[r2SCAN+U+rVV10] Fe2OCl4 (C2/m): shear modulus μ = 11 GPa, Young's modulus = 29 GPa
[a learned potential, on a structure that the potential relaxed and DFT didn't] V₅Rh₃ (#229): MLIP-relaxed volume (no DFT relaxation) = 13.54 Å³ per atom, ΔEf with both energy and relaxation from an ML potential instead of DFT = -0.282 eV/atom, energy relative to competing phases from a machine-learning potential, on a geometry optimized with the potential but not with DFT = 113 meV per atom
[r²SCAN] GaMoO₂ (#11): ρ = 6.92 g/cm3, energy relative to competing phases = 128 meV per atom, E_coh per atom = 5.12 eV/atom, electronic DOS g(EF) = 0.08 per eV per atom
[r²SCAN] Cs₅ZrTiF₁₃ (#156): net magnetic moment μ = 0.00 μB/atom
[r²SCAN] Nb₃CrFe₂C (#227): ρ = 7.95 g/cm3, energy relative to competing phases = 61 meV per atom, E_coh per atom = 5.88 eV/atom, electronic DOS g(EF) = 0.49 per eV per atom
[r2SCAN+rVV10] Bi4As2S3 (P4/mmm): mean atomic volume = 25.8 Å³ per atom
[r2SCAN+rVV10] MgZr₂SnO₆ (#73): ρ = 5.20 g/cm3, energy relative to competing phases = 244 meV per atom, E_coh per atom = 6.37 eV/atom
[r2SCAN+U] Cu₃ZnBeO₅ (#53): shear modulus μ = 40 GPa, Young's modulus = 112 GPa
[r2SCAN+U] Li8Mn3Ti4O15 (Cmc21): ρ = 3.76 g/cm3, energy relative to competing phases = 45 meV per atom
[r2SCAN+rVV10] SiO₂ (#3): mean atomic volume = 16.7 Å³ per atom [measured: SiO2 (P3221): volume = 12.56 Å³/atom (diffraction)]
[r2SCAN+U+rVV10] Bi₂CoSnO₆ (#4): formation enthalpy = -1.50 eV/atom
[r2SCAN+D4] Bi₂GeSe₄ (#166): formation enthalpy = -0.35 eV/atom
[r2SCAN+U] CuMgFeO₃ (#14): maximum atomic magnetic moment μ_max = 3.99 μ_B, magnetisation μ0M = 0.00 T, ferromagnetic stabilization energy relative to the lowest competing magnetic order = -15 meV per magnetic atom
[r2SCAN, quasi-harmonic to first order] Th₂ZrNbSb₂ (#71): average linear CTE at 300 K (r2SCAN) = 7.8 10⁻⁶/K, mean αL (r²SCAN, 300–1000 K) = 8.0 10⁻⁶/K, average Grüneisen parameter at 300 K (r2SCAN) = 1.58, (∂P/∂T)_V at 300 K (r2SCAN) = 2.46 MPa/K
[r2SCAN+rVV10] AlPS₄ (#112): ρ = 2.14 g/cm3, energy relative to competing phases = -16 meV per atom, E_coh per atom = 3.95 eV/atom
[r2SCAN+U] V₂O₃ (#14): net magnetic moment μ = 0.00 μB/atom
[r²SCAN] Zr₁₀RhSnSb₄ (#97): ρ = 7.72 g/cm3, energy relative to competing phases = 24 meV per atom, E_coh per atom = 5.48 eV/atom, electronic DOS g(EF) = 0.72 per eV per atom
[r²SCAN] Rb₆Ti₇Te₁₄ (#148): mean atomic volume = 32.4 Å³ per atom
[r2SCAN+rVV10] Gd₂PdAuSe₅ (#12): formation enthalpy = -1.17 eV/atom
[r2SCAN+rVV10] ZnSnSb₂(110) surface (#216): surface energy σ = 0.51 J/m²
[r²SCAN] ordered Ti₃Ga₀.₅Al₀.₅ (#225): shear modulus μ = 67 GPa, Young's modulus = 167 GPa
[LDA] LiFeN (#31): net magnetic moment μ = 0.00 μB/atom
[r²SCAN] Mn4Rh2IrPt (I4/mmm), (101) surface: surface energy σ = 2.04 J/m²
[r²SCAN] Y₂MnNi (#26): formation enthalpy = -0.18 eV/atom